Simulation summary

rVV10 predicts that AuBe5-type UNi5 has a mean atomic volume of 13.2 A^3/atom.
r2SCAN gives tetragonal SrAg2Al2 (space group P4/nmm, tetragonal) a mean atomic volume of 22.0 A^3/atom.
As measured, AlN (P63mc) has a volume of 10.43 Å³/atom (diffraction). PET-MAD-S 1.6 (machine-learned potential) predicts that tetragonal AlN (space group P42/mnm, tetragonal) has a mean atomic volume of 10.8 A^3/atom.
EAM (force field) gives rhombohedral NiCuAl3 (space group R3m, rhombohedral) (remark: doubtful: it relaxed to a cell whose proportions differ from the given one's by over 8%) a mean atomic volume of 14.7 A^3/atom.
MACE-MPA-0 (machine-learned potential) gives hexagonal TbPdIn (space group P-62m, hexagonal) a mean atomic volume of 22.4 A^3/atom.
LDA gives orthorhombic MgZn2O3 (space group Fmmm, orthorhombic) a mean atomic volume of 9.2 A^3/atom.
As measured, ZrSi2 (Cmcm) has a volume of 16.79 Å³/atom (diffraction). SevenNet-l3i5 (machine-learned potential) gives ZrSi2 (space group P21/m) a mean atomic volume of 16.9 A^3/atom.
HSE06 predicts that monoclinic BaAuSbTe3 (space group P21/m, monoclinic) has a mean atomic volume of 33.5 A^3/atom.
PET-MAD-S 1.6 (machine-learned potential) gives chalcopyrite CdSnSb2 a mean atomic volume of 34.9 A^3/atom.
HSE06 gives orthorhombic Sc6ZnCd4Si (space group Amm2, orthorhombic) a mean atomic volume of 20.7 A^3/atom.
AM05 predicts that cubic Ba4O3 (space group P-43m, cubic) has a mean atomic volume of 30.7 A^3/atom.
N12 predicts that Cd4Zn6TeS3Se6 (space group Pm) has a mean atomic volume of 24.3 A^3/atom.